Simulation summary

orthorhombic AuTe2I in Pmma, orthorhombic, (001) in-plane biaxial strain of -1.2% by DFT-r2SCAN -> lattice parameter a 12.83 Å, b-axis lattice constant 4.045 Å, unit-cell parameter c 4.866 Å, crystal density 7.615 g/cc, nearest-neighbor distance averaged over all atoms 2.877 Å, shortest I–neighbor distance in the first coordination shell 3.392 Å [lab value: AuTe2I (Pmma): a = 12.579, b = 4.056, c = 4.741 Å (diffraction, on the paper's own axes)]
rhombohedral HgCdSeTe in R3m, rhombohedral, in the unit cell of MgHgSeTe by DFT (LDA) -> computed bandgap 0.00 eV